DFT results

Cd2Mn3O8 in R-3m, #166 | r²SCAN | crystallographic density Dx: 5.83 g/cm^3 | energy above the convex hull of competing phases: 22 meV/atom | cohesive energy: 4.49 eV per atom
rorisite (CaClF) in P4/nmm | r²SCAN | crystallographic density Dx: 3.06 g/cm^3 | energy above the convex hull of competing phases: -27 meV/atom | cohesive energy: 4.93 eV per atom
beta-NaMnO2 | HSE06 | net magnetization: 0.00 μB/atom
RbPaF6 in P-31c, #163 | r²SCAN | V/N: 21.8 Å3/atom [experiment: RbPaF6 (Cmme): volume = 17.73 Å³/atom (diffraction)]
CaAuGa3 in I4mm, #107 | r²SCAN | crystallographic density Dx: 7.49 g/cm^3 | energy above the convex hull of competing phases: -23 meV/atom | cohesive energy: 3.36 eV per atom | DOS at EF: 0.33 per eV per atom
SrPt2Au3 in P6/mmm, #191 | r²SCAN | calculated band gap Eg: 0.00 eV
NbI2Br2 in Immm | r²SCAN+D4 | calculated band gap Eg: 1.08 eV
SnI2F2 in R3 | HSE06 | calculated band gap Eg: 1.42 eV
NaTl2RhF6 in Fm-3m | r²SCAN | calculated minimum direct band gap: 2.40 eV
sulvanite-type Cu3TaSe4 | DD-r²SCANH with spin-orbit coupling | calculated band gap Eg: 2.60 eV [experiment: band gap = 2.36 eV (powder, optical measurement)]
Cs2CaPt2 in Ibam, #72 | PBE | crystallographic density Dx: 5.81 g/cm^3 | energy above the convex hull of competing phases: 345 meV/atom | cohesive energy: 3.10 eV per atom
V2O5 in I213, #199 | PBE | crystallographic density Dx: 1.51 g/cm^3 | energy above the convex hull of competing phases: -43 meV/atom | cohesive energy: 6.08 eV per atom [experiment: V2O5 (Pmmn): cohesive energy = 5.6292 eV per atom (0 K); V2O5 (orthorhombic, Pmmn): density = 3.36 g/cm³]
Na5VO4(SO4) in P21, #4 | DD-r²SCANH | excess of the smallest direct bandgap over the fundamental bandgap at the DD-r2SCANH level: 0.02 eV
MgMnVTe3 in P-6m2 | r²SCAN+rVV10 | formation energy: -0.72 eV per atom
Ba2ClF3 in P4mm, #99 | r²SCAN+rVV10 | net magnetization: 0.00 μB/atom
CuGaSnSe4 in I-4, #82 | r²SCAN+rVV10 | net magnetization: 0.00 μB/atom
Be2AlF7 in P-4m2, #115 | r²SCAN | net magnetization: 0.00 μB/atom
LiPbIrF6 in I-4 | r²SCAN | V/N: 13.7 Å3/atom
HfMnSi in Pnma, #62 | r²SCAN | formation energy: -0.72 eV per atom
Fe2O3 in P63/mmc, #194 | r²SCAN+U | net magnetization: 0.00 μB/atom [experiment: Fe2O3 (γ): saturation moment per atom = 0.472 μB (4.2 K)]
ordered Ba0.5Ca0.5CO3 in P63/m, #176 | r²SCAN | formation energy: -2.42 eV per atom
SrIBr in Pnma, #62 | r²SCAN | formation energy: -2.20 eV per atom
Hf2TeO6 in C2/c, #15 | r²SCAN+rVV10 | formation energy: -2.86 eV per atom
Ba2Pt in R-3m, #166 | PBE | formation energy: -0.67 eV per atom